Computed values

formula  space group  case  theory  remark  result  measured
ordered Ta4CoSi0.5Ge0.5  P422, no. 89  -  DFT-PBEsol  -  bulk modulus K 231 GPa  -
A15 Nb3Au  -  ε_biax = +1.5% in the (111) plane  HISS  -  calculated bandgap energy 0.00 eV  unstrained Nb3Au (Pm-3n): band gap = 0 eV (a metal, no gap)
iron germanide (Fe5Ge)  Cmmm, no. 65  -  PET-OMat-S (machine-learned potential)  -  bulk modulus K 128 GPa  -
scheelite-type CaMoO4  I41/a  +1% uniaxial strain along [001]  DFT-PBEsol  -  lowest zone-centre optic mode frequency (negative when imaginary) 102.1 1/cm; mean electronic dielectric constant ε∞ 4.056; directionally averaged long-wavelength refractive index 2.014; birefringence n∥ − n⊥ relative to the optic axis 0.012  unstrained CaMoO4 (powellite, I41/a): size of the birefringence = 0.011 (at 589 nm); unstrained CaMoO4 (powellite, tetragonal, I41/a): refractive index = 1.974 (at 589 nm)
Li2BaSnTe2Se2  Fmm2, no. 42  -  hybrid DFT (HSE06)  -  calculated minimum direct band gap 1.804 eV  -
AlInS2Se  Cc, no. 9  -  DFT (LDA)  doubtful: it includes the strain energy of another functional's geometry  formation energy from the elements -0.79 eV atom⁻¹  -
SnHgSeTe  P-6m2, no. 187  -  DFT (r2SCAN)  -  calculated bandgap energy 0.00 eV  -
V5Al  Cmmm  at 5 GPa  hybrid DFT (HSE06)  -  mean atomic volume 13.1 Å³ per atom  -
tantalum silicide (TaSi)  Pnma, no. 62  -  optB88-vdW  doubtful: it includes the strain energy of another functional's geometry  formation energy from the elements -0.27 eV atom⁻¹  -
Ba4P2O  Cmce, no. 64  ε_biax = -0.5% in the (001) plane  DFT-PBEsol  -  mean atomic volume 30.4 Å³ per atom  -
AgCuSb  F-43m  -1.5% biaxial strain in the (001) plane  DFT-PBEsol  -  calculated bandgap energy 0.00 eV  -
NiAuCu2Sn8  I4/mmm  -  DFT (r2SCAN)  without LO-TO splitting  highest phonon wavenumber at q = 0 (without LO–TO splitting) 156 1/cm  -